Within vdW-DF, Sc2Ge2Te5 (space group P-3m1) (remark: doubtful: it includes the strain energy of another functional's geometry) is found to have a formation enthalpy of -0.7 eV/atom.
alpha-quartz SiO2 (space group No. 154) (+2% (0001) biaxial strain) was studied in GLLB-SC, where its calculated minimum direct band gap equals 9.846 eV. In experiments on unstrained SiO2 (P42/mnm), the optical gap is 8.75 eV (single crystal, 290 K, optical absorption threshold).
Fe2BiLaO6 (space group No. 123) was studied in DFT (r2SCAN), where its DOS near EF (about ±0.2 eV) equals 0.354 states/eV per atom, its spin polarization near the Fermi level equals -47.93 % and its highest spin magnetic moment among all atomic sites equals 3.360 μB.
Within DFT (PBEsol), Sn2Mo (space group No. 180) is found to have a compression modulus of 138 GPa.
Within HSE06@PBE, SnCs2ICl5 (space group No. 107) (-1.5% (100) biaxial strain) is found to have a calculated band gap of 2.6 eV.
ordered W0.25Mo0.75Se2 (space group No. 187) (+1.5% (0001) biaxial strain) was studied in GFN1-xTB (tight binding) (remark: doubtful: it relaxed to a cell whose proportions differ from the given one's by over 8%), where its mean atomic volume equals 20 Å^3/atom.
ordered TiPtGe0.5Si0.5 (space group No. 31) was studied in DFT (r2SCAN), where its lattice parameter along the a axis equals 3.835 Å, its b-axis length equals 6.400 Å, its unit cell dimension c equals 7.429 Å, its ρ_calc equals 10.69 g cm⁻³, its mean NN distance equals 2.494 Å and its min. Ti–1NN distance equals 2.646 Å.
Mg3PbSe2Te2 (space group No. 6) was studied in DFT (PBE), where its mean distance d_avg of the 4 nearest atoms from the Mg site equals 2.725 Å.
SrGa2O4 (space group Cc) was studied in MACE-MPA-0 (machine-learned potential), where its lowest Γ-point phonon frequency excluding acoustic modes (imaginary reported as negative) equals 60.32 cm^-1.
TaCo2Al (space group P4/mmm) was studied in SevenNet-0 (machine-learned potential), where its formation enthalpy equals -0.4 eV/atom.
Within EAM (force field), CuAgNi (space group No. 156) is found to have a lowest Γ-point phonon frequency excluding acoustic modes (imaginary reported as negative) of 67.23 cm^-1.
ZnSe was studied in PW91, where its calculated band gap equals 1.3 eV. As measured, it has a band gap of 2.8 eV (cubic).
ordered CsPbCl1.5Br1.5 (space group No. 25) was studied in DFT (PBEsol), where its mean atomic volume equals 38 Å^3/atom.
ordered In0.25Ga0.25Al0.5Sb (space group No. 160) was studied in DFT (PBEsol), where its mean atomic volume equals 30 Å^3/atom.
h-BN (uniaxial strain ε = +1.6% along [1-100]) was studied in rev-vdW-DF2 (remark: without LO-TO splitting), where its highest phonon wavenumber at q = 0 (without LO–TO splitting) equals 1323 cm^-1. In the lab, unstrained BN (hexagonal, AA' stacking, P63/mmc) shows a highest zone-centre phonon of 1366 cm⁻¹ (Raman spectroscopy).
Within DFT (PBEsol), Sn3CaSr2O9 (space group No. 123) (4.5 GPa) is found to have a mean atomic volume of 13 Å^3/atom.
ordered InSb0.25As0.75 (space group No. 215) was studied in PET-MAD-S 1.6+D3(BJ) (machine-learned potential), where its mean atomic volume equals 30 Å^3/atom.
Li7AgO4 (space group No. 10) was studied in DFT (PBEsol), where its mean distance d_avg of the 2 nearest atoms from the Li site equals 1.803 Å.
Within DFT (PBEsol), SnHfZn2O6 (space group No. 146) (-1.2% (11-20) biaxial strain) is found to have a lattice parameter along the a axis of 5.239 Å, a unit cell dimension c of 14.02 Å, a ρ_calc of 7.749 g cm⁻³, a mean NN distance of 1.994 Å, a min. O–1NN distance of 1.973 Å and a maximum first-shell O–neighbour separation r_max of 2.330 Å.
Within DFT (r2SCAN), TiGeO4 (space group No. 216) (4.5 GPa) is found to have a mean atomic volume of 22 Å^3/atom.
Within SevenNet-0 (machine-learned potential), WNb2CN2 (space group No. 156) (remark: without LO-TO splitting) is found to have a highest phonon wavenumber at q = 0 (without LO–TO splitting) of 678 cm^-1.
SnSr2S4 (space group No. 40) (uniaxially strained by +2% along [100], zero transverse strain) was studied in DFT (PBEsol), where its hole eff. mass (directional harmonic avg.) equals 1.258 m0, its E(ε) − E(0) equals 1.558 meV/atom and its axial stress under uniaxial loading (tensile positive) equals 1.015 GPa.
Within DFT (PBEsol), Sn5Ge (space group F222) is found to have a lattice parameter along the a axis of 3.114 Å, a b-axis length of 8.060 Å, a unit cell dimension c of 24.32 Å, a ρ_calc of 7.249 g cm⁻³, a mean NN distance of 2.925 Å and a min. Ge–1NN distance of 2.841 Å.
BiPdCoAs (space group No. 25) was studied in WC, where its DOS near EF (about ±0.2 eV) equals 0.757 states/eV per atom.